Calculated properties

When TbFe6Ga6 (No. 71) is calculated with r2SCAN+DMFT at 600 K with a fixed double counting, paramagnetic, with an assumed rate for phonons, the DMFT-calculated specific electrical resistance at 600 K is 145 uOhm cm and the thermopower S (DMFT, PM phase, 600 K) is -6 μV K⁻¹.
We ran r2SCAN+rVV10 on Cd3BeTe4 (No. 121) and found that its shear modulus G is 18 GPa and its tensile modulus is 48 GPa.
When Sr2Hf3O8 (No. 2) is calculated with r2SCAN with the gap of HSE06, with independent particles, the film extinction coefficient at 365 nm is 0.00 and the thin-film refractive index (n) at λ = 365 nm is 2.05.
When Ti2ZnN MAX phase is calculated with r²SCAN, the total magnetic moment per atom is 0.0 μ_B/atom.
We ran r²SCAN on RbYO2 (No. 166) and found that its density is 5.01 g/cm^3, its energy above the lowest-energy combination of other phases is -116 meV per atom and its atomization energy per atom is 5.58 eV per atom.
When Al2(CN2)3 (R-3c) is calculated with r²SCAN, the r2SCAN-BTE phonon thermal conductivity at room temperature, maximised over all directions is 18.84 W/mK and the κL(isotopically pure)/κL(natural) − 1 (r2SCAN, 300 K) is 0.09 %.
When InF3 (R-3c) is calculated with rev-vdW-DF2, the density is 4.87 g/cm^3 and the energy above the lowest-energy combination of other phases is -804 meV per atom. In experiments on it, the density is 4.39 g/cm³ (hexagonal, 298 K).
We ran r²SCAN on Hf3Al4C6 (No. 166) and found that its V/N is 12 Å³/atom.
We ran r2SCAN+rVV10 on hafnium silicon telluride (HfSiTe) (No. 129) and found that its degree of current spin polarization (negative when minority-spin dominated) is 0.00 %, its rms Fermi velocity is 7.64 10⁵ m/s, its minimum plasma frequency over all directions is 1.25 eV, its product of bulk resistivity and electron mean free path is 29.4 10⁻¹⁶ Ω m², its ρλ along the best axis is 20.9 10⁻¹⁶ Ω m² and its product of bulk resistivity and mean free path along the least favourable axis is 159.2 10⁻¹⁶ Ω m².
We ran HSE on Ag2NiF6 (P42/mnm) and found that its theoretical Eg (direct) is 0.92 eV.
We ran r²SCAN on the NbRhSb (210) surface (No. 62) and found that its γ_surf is 1.3 J m⁻².
When Y2CuSe (No. 166) is calculated with r2SCAN+rVV10, the enthalpy of formation is -1.1 eV per atom.
When C40 tantalum disilicide (No. 181) is calculated with r2SCAN+rVV10, the K0 is 199 GPa. Experiment gives TaSi2 (P6422) a bulk modulus of 192.5 GPa (295 K, resonant ultrasound spectroscopy).
When ZrSn2 (No. 70) is calculated with r²SCAN, the total magnetic moment per atom is 0.0 μ_B/atom.
When tetragonal lanthanum vanadate is calculated with r2SCAN's bands fitted to HSE06's (with spin-orbit coupling), the energy gap Eg of the band structure used, at the HSE06+SOC level is 4.58 eV.
We ran r2SCAN+U on CuTi2O2(PO4)2 (P21/c) and found that its K0 is 118 GPa.
When Rh3Te8 (No. 148) is calculated with a calculation of the electrons' pair interaction (RPA screening on LDA's bands, with Morel-Anderson retardation), the effective Coulomb repulsion μ* at a phonon energy scale of 25 meV is 0.11.
We ran the bands' velocities (r2SCAN, with PBEsol's spin-orbit correction) on TiTa2Mo (No. 71) and found that its Drude plasma energy at the r2SCAN level, with any correction for the spin-orbit interaction is 5.45 eV.
When YbMg2Bi2 (No. 164) is calculated with r2SCAN+rVV10, the density is 7.27 g/cm^3, the energy above the lowest-energy combination of other phases is -82 meV per atom and the atomization energy per atom is 2.84 eV per atom.
We ran r²SCAN on NiGa2Se4 (P-3m1) and found that its total magnetic moment per atom is 0.0 μ_B/atom.
We ran MPB, on r2SCAN with the gap of HSE06 on Au8SnS6 (No. 33) and found that its minimum waveguide pitch (two guides, λ = 1550 nm) is 1369 nm.
We ran Boltzmann equation in r2SCAN, with Se's mass set to 35 on Sr6HfSe8 (No. 225) (temperature: 300, grain: 20, mass of: Se, mass: 35.0) and found that its average lattice thermal conductivity at room temperature for a grain size of 20 nm (BTE, r2SCAN, atomic mass of one element modified) is 1.33 W/mK.
When ScSbO3 (No. 160) is calculated with r2SCAN, of the electrons alone, at long wavelengths, the optical anisotropy Δn is 0.118 and the refractive index is 2.089.
We ran r2SCAN+rVV10 on Ag2In2SiSe6 (No. 9) and found that its K0 is 37 GPa.
When LiCa2FeN2 (P42/mnm) is calculated with Boltzmann equation in the hybrid HSE06, the off-diagonal share of the lattice thermal conductivity at room temperature in an HSE06 BTE calculation is 4.10 % and the average fractional linewidth Γ/ω at room temperature from the HSE06 phonon BTE is 1.50 %.
We ran r²SCAN on Be2PN3 (No. 36) and found that its enthalpy of formation is -1.2 eV per atom.
When AuSn3Se2 (P-3m1) is calculated with r2SCAN+rVV10, the shear modulus G is 22 GPa and the tensile modulus is 60 GPa.
We ran r2SCAN+U, of the electrons alone, at long wavelengths on CsV3O6(SeO3)2 (P63) and found that its refractive index is 2.054 and its optical anisotropy Δn is 0.299.
We ran r²SCAN on spinel CuZr2S4 and found that its rms Fermi velocity is 4.56 10⁵ m/s, its plasma frequency for light polarized along a is 3.24 eV, its ωp (E ∥ b) is 3.24 eV and its ωp,c is 3.24 eV.
We ran BSE on r2SCAN on silver isocyanate (AgOCN) (No. 11) and found that its C K-edge linear dichroism is 21.80 Mb and its redshift of the first carbon K-edge peak from the conduction band onset by the Bethe-Salpeter equation is 3.1 eV.
When InGeSe3 (P-31m) (plane: (1 0 0), donors: 10, acceptors: 10, bias: 0.3, permittivity: 4.25) is calculated with Kwant, on bands from HSE06 with spin-orbit coupling (remark: for an indirect gap, without phonons, with a chosen permittivity of 4.25), the tunnel current density J_tun at a reverse voltage of 0.3 V is 4.7 log₁₀ of A/cm², the zero-bias tunnelling resistance-area product R0A is -1.3 log₁₀ of Ω cm² and the J_peak (forward tunnelling) is -0.6 log₁₀ of A/cm².
When Y3VO6 (No. 148) is calculated with an independent-particle absorption spectrum (r2SCAN, shifted to HSE06's gap), the theoretical optical absorption edge minus bandgap is 0.03 eV, the birefringence at 589 nm is 0.026 and the optical constant n at 589 nm is 1.93.